Simulation summary

According to r²SCAN, InGaAlAs3 in Cm has a longitudinal speed of sound in a polycrystal of 4.968 km/s, a transverse speed of sound in a polycrystal of 2.840 km/s and an elastic Debye temperature of 323.2 K. According to optB88-vdW, RuNiSi2 in P4mm has a volume of 12.7 Å³ per atom. According to r²SCAN, ordered Ti0.5Zr0.5SnBi in P4mm (remark: without LO-TO splitting) has a highest zone-center phonon of 212 cm⁻¹. At the r²SCAN level, Pb3Sn3Se2Te4 in C2/m (+3% biaxial strain in the (010) plane) shows an energy relative to the unstrained cell of 11.63 meV/atom and a mean in-plane stress, positive in tension of 1.779 GPa. At the vdW-DF3-opt2 level, SnSSe in P-3m1 shows a formation energy of -0.43 eV per atom. At the PET-OMat-S+D3(BJ) (machine-learned potential) level, ordered Hg0.8Cd0.2Se0.2Te0.8 in R3m (+1.2% shear strain between [11-20] and [0001]) shows an energy relative to the unstrained cell of 0.143 meV/atom and a shear stress of 0.122 GPa. At the r²SCAN level, monoclinic CaGe2O5 shows a volume of 11.4 Å³ per atom. As measured, CaGe2O5 (P1) has a volume of 11.28 Å³/atom (diffraction). At the PBEsol level, Rb2SeO2F4 in I4/mmm shows an elastic Debye temperature of 187.2 K.